{"compound": "rhombohedral antimony", "space_group": "#166", "method": "PBE+SOC", "remark": "doubtful: the k-mesh, or the interpolation on it, may be too coarse", "mean density of states in a window of roughly ±0.2 eV centred on E_F [states/eV per atom]": 0.062}
{"compound": "B2 TaW", "method": "MACE-MPA-0 (machine-learned potential)", "average volume per atom [Å³/atom]": 17}
{"compound": "ordered Hf0.25Zr0.75O2", "space_group": "#115", "system": "-2.4% biaxial strain in the (001) plane", "method": "PBEsol", "lattice constant a [angstrom]": 3.494, "c-axis lattice parameter [angstrom]": 10.46, "density [g/cm^3]": 7.545, "average nearest-neighbor distance [angstrom]": 2.048, "shortest bond length from Zr to its first coordination sphere [angstrom]": 2.049, "longest Zr–X distance (X = first-shell neighbor) [angstrom]": 2.051}
{"compound": "C1 Hf1 N1 V1", "space_group": "#160", "method": "PBEsol", "wavenumber of the lowest-lying optical phonon at the Brillouin zone centre (negative if imaginary) [cm⁻¹]": 158.7}
{"compound": "rutile SnO2", "space_group": "P42/mnm", "system": "-3% uniaxial strain along [001]", "method": "PET-OMat-S (machine-learned potential)", "average volume per atom [Å³/atom]": 13, "expt.": "unstrained SnO2 (P42/mnm): volume 11.92 Å³/atom (diffraction)"}
{"compound": "CdPO3", "space_group": "R3", "system": "-1.2% uniaxial strain along [0001]", "method": "PBEsol", "lattice constant a [angstrom]": 5.594, "c-axis lattice parameter [angstrom]": 18.20, "density [g/cm^3]": 3.867, "average nearest-neighbor distance [angstrom]": 1.693, "shortest bond length from O to its first coordination sphere [angstrom]": 1.494, "longest O–X distance (X = first-shell neighbor) [angstrom]": 1.626}
{"compound": "Al3 Ni1 Ru2", "space_group": "#65", "system": "-0.75% biaxial strain in the (001) plane", "method": "PBEsol", "remark": "doubtful: the average over energy may be far from the value at the Fermi level itself, and can even change the other way", "mean density of states in a window of roughly ±0.2 eV centred on E_F [states/eV per atom]": 0.245}
{"compound": "ordered AlP0.25As0.75", "space_group": "#215", "system": "-2% uniaxial strain along [001]", "method": "GFN1-xTB (tight binding)", "strain energy per atom [meV/atom]": 1.395, "σ_uniaxial (tensile > 0) [GPa]": -0.998}
{"compound": "ordered Zr0.5Ti0.5Ge", "space_group": "#59", "method": "SCAN", "mean density of states in a window of roughly ±0.4 eV centred on E_F [states/eV per atom]": 0.415}
{"compound": "Hg1 Mg1 Se1 Te1", "space_group": "#25", "method": "PET-OMat-S (machine-learned potential)", "average volume per atom [Å³/atom]": 32}
{"compound": "Mg3 S2 Se2 Zn1", "space_group": "#156", "system": "on the lattice of Cd3ZnS2Se2", "method": "PBEsol", "average nearest-neighbor distance [angstrom]": 2.509, "average Mg-site bond length (4 nearest neighbors) [angstrom]": 2.553}
{"compound": "rock-salt sodium bromide", "system": "at 8 GPa", "method": "PBEsol", "average high-frequency dielectric constant": 3.211, "directionally averaged long-wavelength refractive index": 1.792, "optical anisotropy Δn (n_e − n_o)": 0.000, "expt.": "NaBr (B1, Fm-3m) at ambient pressure: refractive index 1.6412 (at 589 nm); NaBr (NaCl type, Fm-3m) at ambient pressure: electronic permittivity 2.62"}
{"compound": "CuS", "space_group": "F-43m", "method": "r2SCAN", "C44 [GPa]": 27.44, "Hill-averaged Poisson ratio": 0.410, "polycrystalline P-wave velocity [km s⁻¹]": 5.040, "polycrystalline shear wave velocity [km s⁻¹]": 1.968, "Debye characteristic temperature from elastic data [K]": 257.2}
{"compound": "ordered Mg0.5Zn0.5Se", "space_group": "#156", "system": "+0.5% uniaxial strain along [1-100]", "method": "HSE06+SOC", "calculated direct band gap [eV]": 2.476}
{"compound": "P1 Sb1 Si1 Zn1", "space_group": "#25", "method": "PBEsol", "E_form [eV atom⁻¹]": 0.0}
{"compound": "Co2 Li1 Sn1", "space_group": "#225", "method": "MACE-MPA-0 (machine-learned potential)", "polycrystalline P-wave velocity [km s⁻¹]": 4.746, "polycrystalline shear wave velocity [km s⁻¹]": 2.612, "Debye characteristic temperature from elastic data [K]": 366.5}
{"compound": "PbSiS3", "space_group": "R3c", "system": "+1% uniaxial strain along [0001]", "method": "PBEsol", "strain energy per atom [meV/atom]": 0.092, "σ_uniaxial (tensile > 0) [GPa]": 0.121}
{"compound": "zinc metasilicate", "space_group": "#155", "method": "rigid-ion Morse (force field)", "C44 [GPa]": 44.20, "Hill-averaged Poisson ratio": 0.349, "polycrystalline P-wave velocity [km s⁻¹]": 7.784, "polycrystalline shear wave velocity [km s⁻¹]": 3.747, "Debye characteristic temperature from elastic data [K]": 603.9}
{"compound": "AlB5N3P3", "space_group": "Cm", "system": "-0.8% biaxial strain in the (001) plane", "method": "PBE+D3(BJ)", "lattice constant a [angstrom]": 12.70, "lattice parameter b [angstrom]": 2.905, "c-axis lattice parameter [angstrom]": 9.010, "density [g/cm^3]": 2.553, "average nearest-neighbor distance [angstrom]": 1.608, "shortest bond length from B to its first coordination sphere [angstrom]": 1.395}
{"compound": "Ge3Si", "space_group": "R3m", "system": "+2.4% biaxial strain in the (11-20) plane", "method": "Tersoff (force field)", "average volume per atom [Å³/atom]": 23}
{"compound": "Fe4 O12 S1 Te1", "space_group": "#65", "method": "PET-OMat-S (machine-learned potential)", "bulk elastic modulus [GPa]": 170}
{"compound": "C1 Hf3 N2", "space_group": "#12", "system": "C2/m order with 44% unlike pairs", "method": "PBEsol", "E_form [eV atom⁻¹]": -1.7}
{"compound": "As2 In6 P1 Sb3", "space_group": "#157", "method": "HSE06", "calculated E_g [eV]": 0.0}
{"compound": "B2 RhAl", "space_group": "Pm-3m", "system": "at 5 GPa", "method": "LDA", "average volume per atom [Å³/atom]": 13}